Computed values

Task: estimate the HSE06 hybrid DFT result for the (101) Cr2 Ru1 V3 surface (space group P4/mmm) (film thickness 11.0 Å).
Answer: density of states within about 0.2 eV of the Fermi level 0.550 states/eV per atom

Q: What does DFT (PBEsol) give for V2Ir3Zn (space group P4/mmm)?
A: The formation energy is -0.43 eV per atom.

Task: estimate the DFT-LDA result for As_O (site 1 of 4) in zinc silicate-V (site fraction 1/16) (remark: doubtful: it includes the strain energy of another functional's geometry).
Answer: substitution energy 8.09 eV

Q: What does DFT (PBEsol) give for ditungsten boride (W₂B) (space group I4/mcm)?
A: The volume is 12.1 Å³ per atom.
Experiment gives it a volume of 12.26 Å³/atom (diffraction).

Task: estimate the r2SCAN meta-GGA result for Sc2S2Se (space group Immm).
Answer: formation energy -2.14 eV per atom

Q: What does r²SCAN+D3(BJ) give for a 2D sheet of Re1 S3 Se3 W2 (space group Cm) (N = 2 layers) (remark: doubtful)?
A: The work function is 3.79 eV.

Q: What does N12-SX give for CsRbAuP (space group Ama2)?
A: The calculated smallest direct gap is 1.496 eV.

Task: estimate the r2SCAN meta-GGA result for the (110) As1 Ga1 In1 Sb1 surface (space group P222₁) (film thickness 13.0 Å).
Answer: electron affinity 4.04 eV